formula  space group  system  method  remark  result  expt.
GeSc$_{4}$Te$_{7}$  P$\bar{3}$m1, No. 164  -  GGA-PBEsol  doubtful: it includes the strain energy of another functional's geometry  ΔH$_{f}$ -1.01 eV per atom  -
Ni$_{3}$Ru$_{2}$Al$_{3}$  Pmm2, No. 25  -  PET-OMat-S (machine-learned potential)  -  bulk modulus B 184 GPa  -
LaCo2B2  I4/mmm  +1.6% biaxial strain in the (001) plane  r²SCAN  -  lattice parameter a 3.640 Å; c lattice constant 10.13 Å; theoretical density 6.887 g/cm³; mean nearest-neighbour (NN) spacing 2.213 Å; shortest La–neighbor distance in the first coordination shell 3.097 Å; longest La–neighbour distance in the first coordination sphere 3.640 Å  unstrained LaCo2B2 (I4/mmm): a = 3.61, c = 10.2 Å (polycrystal, powder X-ray diffraction)
LuScN$_{2}$  C2/m, No. 12  -  AM05  doubtful: the gap is so narrow that the bands may be crossed or inverted  computed E$_{g}$ 0.03 eV  -
AuGa3  Fm-3m  -  PET-OMAD-S (machine-learned potential)  -  ΔH$_{f}$ -0.05 eV per atom  -
alpha-lithium gallium oxide  -  -1.5% uniaxial strain along [0001]  GGA-PBEsol  -  wavenumber of the lowest-lying optical phonon at the Brillouin zone centre (negative if imaginary) 228.7 1/cm  -
Pb$_{2}$GaVO$_{6}$  P4/mmm, No. 123  -  PET-OMat-S (machine-learned potential)  -  volume 12.2 Å³ per atom  -
Mg$_{3}$Cd$_{2}$O$_{5}$  I4/mmm, No. 139  +1.2% biaxial strain in the (100) plane  PET-OMAD-S (machine-learned potential)  -  elastic strain energy 2.785 meV per atom; mean in-plane stress σ$_{∥}$ (positive = tensile) 3.303 GPa  -
NiAs-type MgTe  P63/mmc  +2% biaxial strain in the (10-10) plane  GGA-PBEsol  -  ε(0) 20.8  unstrained MgTe (β, wurtzite, P63mc): static permittivity = 6.1
Sr$_{2}$HfSnO$_{6}$  P4/mmm, No. 123  at 4 GPa  HSE06@PBE  -  computed E$_{g}$ (direct) 4.786 eV  -
AuCuO4F2  -  sheet  r²SCAN  -  ionization potential (IP) 7.31 eV  -
Nb$_{2}$S$_{5}$  C2, No. 5  -  MACE-MPA-0 (machine-learned potential)  -  wavenumber of the lowest-lying optical phonon at the Brillouin zone centre (negative if imaginary) 35.62 1/cm  -
Nb3VSe8  P3m1  -  HSEsol  -  computed E$_{g}$ 0.00 eV  -
TaNbP$_{2}$  Pc, No. 7  +1.5% biaxial strain in the (001) plane  SevenNet-0 (machine-learned potential)  -  elastic strain energy 7.035 meV per atom; mean in-plane stress σ$_{∥}$ (positive = tensile) 4.597 GPa  -
tin(II) selenide (SnSe)  -  nanosheet, +1.2% biaxial strain in its plane  GGA-PBE  -  ionization potential (IP) 4.51 eV  -
Zn$_{2}$SSe  P4/mmm, No. 123  -  LDA  doubtful  average Fermi velocity 4.249 10⁵ m/s  -